Ti3O5 (Cmcm, No. 63) / SevenNet-0 (machine-learned potential) / V/N: 11.8 Å³/atom; vs measured: volume = 10.77 Å³/atom (diffraction)
RbMo3Te3 (0001) (P63/m, No. 176), 11.4 Å film / PET-OMAD-S (machine-learned potential) / surface energy γ: 0.76 J/m^2
HfPt2Se5Te (Cm), (010) surface, 3.8 Å film / DFT (PBEsol) / ionization potential (IP): 5.45 eV
WPtPd (100) (Imm2, No. 44), 6.9 Å film / r2SCAN meta-GGA / theoretical energy gap: 0.00 eV